First-principles data

## pyrite-type SiAs2 (Pa-3)
DFT (r2SCAN) results
ρ: 5.323 g/cm3
⟨dNN⟩: 2.447 Å
lattice parameter a: 6.055 Å
average distance from As to the nearest atom: 2.405 Å
lab value: a = 6.023 Å (diffraction); SiAs2 (Pbam): density = 4.3 g/cm³